BLYP run on orthorhombic LaSc₂In₂N₅ in Imm2 (remark: doubtful: it includes the strain energy of another functional's geometry) finished: energy of formation = -0.96 eV/atom
r2SCAN run on monoclinic CuAgGe₄P₆ in Cm finished: energy of formation = -0.07 eV/atom
SG4 run on Pt3Sn4 in C2/m finished: energy of formation = -0.55 eV/atom
r2SCAN+rVV10 run on orthorhombic SrMg₂BiSb in Cmcm (remark: doubtful: it includes the strain energy of another functional's geometry) finished: energy of formation = -0.73 eV/atom
PBEsol run on trigonal TlGa₃Al₂As₆ in P3m1 finished: energy of formation = -0.24 eV/atom
PBEsol run on CaLaZn4 in Imm2 finished: energy of formation = -0.31 eV/atom
r2SCAN+D3(BJ) run on YBr3 in C2/m finished: energy of formation = -2.37 eV/atom; vs observed: YBr3 (R-3): formation enthalpy -845.6 kJ/mol (298 K, solution calorimetry in 4 N HX)
HSE06 run on monoclinic CdHgZn₄Se₂Te₄ in P2 (remark: doubtful: it includes the strain energy of another functional's geometry) finished: energy of formation = -0.45 eV/atom